Calculated properties

CuNb3O8 (space group P21/c) was studied in rVV10, where its cell volume per atom equals 12.0 Å^3/atom. In experiments on it, the volume is 11.67 Å³/atom (diffraction).
Within r2SCAN, Au1 Nb3 (space group Pm-3n) is found to have an atomisation energy per atom of 5.81 eV atom⁻¹.
Within r2SCAN, Fe2SiO4 (space group Pnma) is found to have a lattice parameter a of 10.423 Å, a lattice constant b of 6.054 Å and a c of 4.820 Å. Experimentally, it has a = 4.821, b = 10.479, c = 6.091 Å (olivine, 300 K, Pbnm setting, neutron powder diffraction, on the paper's own axes).
rock-salt RbI (space group Fm-3m) was studied in PBE+D3 (remark: of the electrons alone, at long wavelengths), where its n equals 1.68 and its Δn equals 0.000. As measured, RbI (Fm-3m) has a refractive index of 1.647 (single crystal, at 589 nm, 298 K).